Sc2SbSe (space group P4/mmm) by r2SCAN meta-GGA -> resistivity at 300 K 35.1 μΩ cm
InAlO3 (space group Pm-3m) by DFT (PBEsol) -> Poisson's ratio (Hill average) 0.302, longitudinal speed of sound in a polycrystal 7.023 km/s, transverse speed of sound in a polycrystal 3.741 km/s, elastic Debye temperature 578.8 K
Pt2ZnAl (space group P4/mmm) by AM05 -> density of states within about 0.4 eV of the Fermi level 0.235 states/eV per atom
TiFeMo (space group Imma) by DFT (PBEsol) -> bulk modulus 219 GPa
Bi2Sb2SSeTe4 (space group Cm), +1% uniaxial strain parallel to [001] by rVV10 -> energy relative to the unstrained cell 0.470 meV/atom, uniaxial stress, positive in tension 0.474 GPa
Pb3CdSn2S6 (space group Amm2) by rSCAN (remark: doubtful: the gap is so narrow that the bands may be inverted) -> hole mass (harmonic mean over directions) 0.218 m_e
TaRu3 (space group P63/mmc) by r2SCAN meta-GGA -> lowest optical phonon at the zone centre (negative if imaginary) 47.41 cm⁻¹
TiN (space group P63/mmc), P63/mmc before relaxation by HSEsol -> calculated band gap 0.00 eV [expt.: TiN (rock-salt (B1), Fm-3m): band gap 0 eV (a metal, no gap)]
NbIrCo (space group P63/mmc) by DFT (PBEsol) -> formation energy -0.42 eV per atom
ScPdAg (space group Fmm2) by BEEF-vdW -> density of states within about 0.4 eV of the Fermi level 0.556 states/eV per atom
AgNbMoAl (space group P4mm) by HSE06 hybrid DFT -> calculated band gap 0.00 eV
LaBiO2Se (space group I4mm) by MACE-MPA-0+D3(BJ) (machine-learned potential) -> volume 19.4 Å³ per atom
LiBiF6 (space group P312) by r2SCAN meta-GGA -> lattice constant a 4.988 Å, lattice constant c 4.780 Å, density 5.319 g/cm³, mean distance to the nearest neighbour 2.010 Å
CaInP (space group P3m1) by r2SCAN meta-GGA (remark: without LO-TO splitting) -> highest zone-center phonon frequency 254 cm⁻¹
ordered Mg0.75Zn0.25O (space group Pmmm) by r2SCAN meta-GGA -> mean lattice thermal conductivity at 300 K 20.86 W/(m K), mean lattice thermal conductivity at 300 K with a single isotope of each element 21.61 W/(m K)
LiTiPdTl (space group F-43m), on the lattice of LiTiPdAl by PBE0 -> calculated smallest direct gap 2.202 eV
Cs2MgCdAs2 (space group P-4m2) by BEEF-vdW -> elastic Debye temperature 166.4 K
SrHg2Ge2 (space group I4/mmm) by rev-vdW-DF2 -> formation energy -0.23 eV per atom
CsHBrI (space group Pm) by PET-MAD-S 1.6 (machine-learned potential) -> bulk modulus 8 GPa
chalcopyrite CdGeP2 (space group I-42d), (001) plane strained biaxially by -1% by HSE06 hybrid DFT -> lowest optical phonon at the zone centre (negative if imaginary) 66.30 cm⁻¹
CdZn5Te6 (space group P3m1) by r2SCAN meta-GGA -> lowest optical phonon at the zone centre (negative if imaginary) 23.58 cm⁻¹, mean electronic relative permittivity 7.771, long-wavelength refractive index (mean over directions) 2.788
HfNbC2 (space group P-6m2) by HISS -> calculated band gap 0.00 eV
Ga2NSb (space group Pmc21), +1.2% uniaxial strain along [100] by HSE06 hybrid DFT -> density of states within about 0.2 eV of the Fermi level 0.118 states/eV per atom, energy relative to the unstrained cell 0.686 meV/atom, uniaxial stress, positive in tension 1.084 GPa
BaAl2O4 (space group P6322) by GLLB-SC -> calculated smallest direct gap 7.919 eV [expt.: BaAl2O4 (P63): optical gap 6.5 eV (roughly, at 10 K, by ultraviolet excitation spectroscopy, on a powder)]
CuNb3O8 (space group C2/c) by r2SCAN meta-GGA -> formation energy -2.57 eV per atom
Ba2AlTaO6 (space group P4/mmm) by vdW-DF-cx (remark: doubtful: it includes the strain energy of another functional's geometry) -> formation energy -3.30 eV per atom
Au2RuBr6 (space group R-3), on the lattice of Ag2RuBr6 by rVV10 -> net magnetic moment 0.14 μB per atom
ZrS2 (space group R-3m) by PET-OMAD-S+D3(BJ) (machine-learned potential) (remark: without LO-TO splitting) -> highest zone-center phonon frequency 354 cm⁻¹ [expt.: ZrS2 (P-3m1): highest zone-centre phonon 335 cm⁻¹ (Raman at room temperature)]
CrCu2Pd (space group P4/mmm), on the lattice of CrPt2Pd by r2SCAN meta-GGA -> net magnetic moment 1.08 μB per atom
PbSe2 (space group Pa-3), (111) plane strained biaxially by +1.2% by GLLB-SC -> calculated band gap 1.02 eV
Al3P2As (space group Pmn21) by DFT-LDA -> hole mass (harmonic mean over directions) 0.397 m_e
BeMg2Zn2Te5 (space group R3m), +1.2% uniaxial strain parallel to [1-100] by r2SCAN meta-GGA -> calculated band gap 2.10 eV